Simulation summary

Within PET-MAD-S 1.6 (machine-learned potential), tetragonal CuAu (P4/mmm) (on the lattice of CuIn) is found to have a lowest Γ-point phonon frequency excluding acoustic modes (imaginary reported as negative) of 94.24 1/cm.

Within PBE+U, orthorhombic Ba<sub>2</sub>La<sub>2</sub>Cr<sub>4</sub>O<sub>11</sub> (Cmmm) is found to have a maximum site-projected spin moment of 2.890 μ_B.

A sheet of GeTe (+3% biaxial strain in its plane) was studied in SCAN, where its valence band maximum below the vacuum level equals 4.51 eV.

Au4GaPb (R3) (at 6 GPa) was studied in DFT (PBEsol), where its cell volume per atom equals 18.4 Å3/atom.

Within DFT (PBE), cubic RhAl<sub>3</sub> (Pm-3m) (+1% uniaxial strain along [111]) is found to have a cell volume per atom of 14.6 Å3/atom.

Within DFT (PBE), Rb3CuO2 (R-3c) is found to have a CBM effective mass of 0.66 m₀.

Within optB88-vdW, tetragonal TaMoCuAl<sub>5</sub> (P4/mmm) (remark: doubtful: it includes the strain energy of another functional's geometry) is found to have a formation enthalpy of -0.23 eV per atom.

When PtAs2 (Pa-3) is measured, a = 5.975 Å (cubic pyrite, powder X-ray diffraction refinement) and the density is 10.6 g/cm³ (sperrylite, printed as specific gravity). PtAs2 (Pa-3) was studied in PBE+D3(BJ), where its lattice parameter along the a axis equals 5.992 Å, its volumetric mass density equals 10.65 g/cm^3, its mean NN distance equals 2.452 Å and its closest interatomic contact involving platinum equals 2.500 Å.